[r2SCAN] Ga3NAsSb (Imm2), (010) surface, 3.9 Å film: average nearest-neighbor distance ⟨dNN⟩ = 2.165 Å, extent of the slab's atomic coordinates along the surface normal = 4.696 Å, minimum interatomic distance = 1.830 Å
[HSE06] (010) orthorhombic AgCa₄CuN₂ surface (Amm2), 3.5 Å film: E_vac − E_VBM = 2.6 eV
[HSE06] (010) monoclinic CKNSe surface (P2₁/c), 11.2 Å film: electron affinity χ = 1.4 eV
[PBEsol] monoclinic CdLi₄N₂ (C2/m): atomic volume = 11 Å³/atom
[LAK] (100) tetragonal BrCs₂N₃ surface (P4/mbm), 12.5 Å film (remark: doubtful: it includes the strain energy of another functional's geometry): γ_surf = 0.2 J/m^2
[PET-OMAD-S (machine-learned potential)] (101) tetragonal KP₂Rh₂ surface (I4/mmm), 3.7 Å film: γ_surf = 1.1 J/m^2
[HSE06] orthorhombic Ag₂FeGeSe₄ (Pmn2₁), neutral V_{Se} center (site 3 of 3), 32-atom cell: calculated widest band gap in the vicinity of the Fermi level = 0.869 eV, calculated ε(lowest unoccupied) − ε(highest occupied) = 0.869 eV, total magnetic moment per cell = 0.000 μ_B, largest local spin magnetic moment μ_spin = 3.482 μ_B
[PBEsol] fcc silver: unit-cell parameter a = 4.053 Å [measured: a = 4.085 Å (fcc)]